First-principles data

LaPd9In2 in P4/mmm, Mg_In, 1 in 4 / r2SCAN+D3(BJ)+SOC (remark: doubtful: it includes the strain energy of another functional's geometry) / substitution energy: 0.13 eV
La2OS2, (010)-oriented film, about 8 Å thick (on the ordered crystal's own axes) / HISS / ionization energy: 5.60 eV
Be2SeTe (110) in I-42d, 11.4 Å film / DFT-HSE06 / mean distance to the nearest neighbour: 2.248 Å / distance between the film's outermost nuclei: 9.972 Å / shortest distance between two atoms: 2.135 Å
Sb3TeSe in P2/m / SG4 (remark: doubtful: the cells may differ in a second way, such as a distortion that only some of them made, so their differences needn't come from the stated change) / energy of mixing from Sb3Te2 and Sb3Se2 in the R-3m structure: 5.171 meV/atom
LaZnAl (100) in Pnma, 11.5 Å film / r2SCAN+SOC / density of states within about 0.2 eV of the Fermi level: 0.628 states/eV per atom
BaCuAgO2 in C2/c / PBEsol+D3(BJ) / volume: 16.4 Å³/atom
Ag2SnTe3 in Cmc21 / DFT-PBEsol / volume: 32.4 Å³/atom
MnFeIr2Co2Ga2 in P-4m2, vanadium replacing manganese, 1 in 4 / MACE-MPA-0 (machine-learned potential) / substitution energy: -0.30 eV
famatinite-type Cu3SbSe4, Pt_Cu (site 2 of 2), 1 in 12 / DFT-PBEsol / density of states within about 0.4 eV of the Fermi level: 0.438 states/eV per atom
AlBP2 in Pmn21, V_Al^0, 32-atom cell, from the pure elements / PET-OMat-S (machine-learned potential) / formation energy: 2.68 eV
Ca4BiTe2I in I4/mmm, I_Ca^0 (next to 2 Bi, 2 I and 2 Te), 32-atom cell / DFT-PBEsol / mean outward shift of the defect site's first shell of neighbours: 0.204 Å / largest shift of a host atom: 0.801 Å
LaScNiP2 in P63mc, La_Sc^0, 30-atom cell / DFT-r2SCAN (remark: doubtful: the average over energy may be far from the value at the Fermi level itself, and can even change the other way) / density of states within about 0.4 eV of the Fermi level: 0.198 states/eV per atom
Al3B3P4As2 in Cm, Ga_B (next to 1 As and 3 P), 1 in 6 / PET-MAD-S 1.6 (machine-learned potential) / substitution energy: -1.24 eV
Y6P3TeSe2 in P-1, S_Se, 1 in 6 / MACE-MPA-0 (machine-learned potential) / substitution energy: -0.17 eV
Mn2TiCrTe6 in R3, Bi_Mn (next to 6 Te and 1 Ti), 1 in 8 / PBEsol+DMFT / largest lasting moment of a d shell in the paramagnet: 3.566 μB / largest instantaneous moment of a d shell: 3.714 μB
Na2MnSiSe4 in P-4, V_Na^0 (site 1 of 3), 32-atom cell / PBEsol+DMFT / largest lasting moment of a d shell in the paramagnet: 4.805 μB / largest instantaneous moment of a d shell: 4.826 μB
Ni8In2Bi in P4/mmm, V_In^0, 44-atom cell, from the pure elements / DFT-r2SCAN / formation energy: 2.34 eV
Hf3Cu2Zn3 in P-62m / HISS / density of states within about 0.4 eV of the Fermi level: 0.583 states/eV per atom
CuIn2S2Se2 in C2, V_Se^0, 35-atom cell, from the pure elements / DFT-HSE06 (remark: doubtful: it includes the strain energy of another functional's geometry) / formation energy: -0.09 eV
Mo2Se3Te in Pm, In substituting for Mo (next to 2 Mo, 5 Se and 1 Te), 1 in 8 / r2SCAN+D3(BJ) / lattice constant a: 6.221 Å / lattice constant b: 3.495 Å / lattice constant c: 6.234 Å / mean distance from the doped site to its 8 nearest neighbours: 2.980 Å / change in volume per atom: 1.173 %
BaSrZnP2 (100) in Cmc21, 6.4 Å film / DFT-PBEsol / calculated smallest direct gap: 1.130 eV
SrZnO2 (100) in Pnma, 14.5 Å film / r2SCAN+SOC (remark: doubtful: the cells may differ in a second way, such as a distortion that only some of them made, so their differences needn't come from the stated change) / calculated band gap: 1.41 eV; vs measured: SrZnO2 (Pnma): band gap 3.95 eV (nanostructure, optical absorption edge)
MgAu2Ga (10-10) in P63/mmc, 11.4 Å film / DFT-r2SCAN / surface energy: 1.29 J/m2
SrIrBN in P4/nmm, C_N, 1 in 8 / HISS / density of states within about 0.4 eV of the Fermi level: 0.282 states/eV per atom
Zr4ZnO2 in P21/m, neutral Zr vacancy (16-fold site), 28-atom cell / HSEsol / density of states within about 0.4 eV of the Fermi level: 0.361 states/eV per atom
NaHg5S6 in P1, close pair / DFT-HSE06 (remark: doubtful: it includes the strain energy of another functional's geometry) / interaction energy of the pair (negative for attraction): -0.651 eV
Ir3In7 in Im-3m, Cu_Ir, 1 in 12 / DFT-r2SCAN (remark: doubtful: the k-mesh, or the interpolation on it, may be too coarse) / substitution energy: -0.02 eV
TiNi8 in I4/mmm / DFT-PBEsol / transverse speed of sound in a polycrystal: 3.330 km/s / elastic Debye temperature: 502.2 K
Mn3Pt (111) in Pm-3m, 8.3 Å film / mBEEF / density of states within about 0.2 eV of the Fermi level: 0.983 states/eV per atom / spin polarisation near the Fermi level: 13.15 % / largest spin moment on one atom: 3.438 μB
ScIr2Ga4 in R-3m, (0001) surface, 20.7 Å film / DFT-r2SCAN / surface energy: 1.47 J/m2
fluorite-type PtAl2 in Fm-3m, Bi substituting for Pt, 1 in 16 / PET-OMat-S (machine-learned potential) / substitution energy: 3.30 eV
TaMnPt2 in P4/mmm / DFT-PBEsol / density of states within about 0.4 eV of the Fermi level: 0.464 states/eV per atom / spin polarisation near the Fermi level: -41.93 % / largest spin moment on one atom: 2.389 μB